Calculated properties

* GaAl₂P₂Sb [Imm2]: vdW-DF (remark: without LO-TO splitting) highest-frequency Γ mode without LO–TO splitting 392 cm^-1
* LaLuAl2O6 [I-42m], at 6 GPa: r2SCAN+D3(BJ) m_h* (harmonic average over directions) 1.106 m_e
* Hg₃S₂Te [C2], P1 site ordering, fraction of unlike pairs = 13%: MACE-MPA-0+D3(BJ) (machine-learned potential) S-wave velocity of the polycrystalline material 1.211 km s⁻¹, Debye temperature from elastic constants 135.2 K
* RbAu₄In₆ [P6̄m2]: DFT (PBEsol) atomic volume 23 Å³ per atom; vs experiment: volume 23.05 Å³/atom (293 K, diffraction)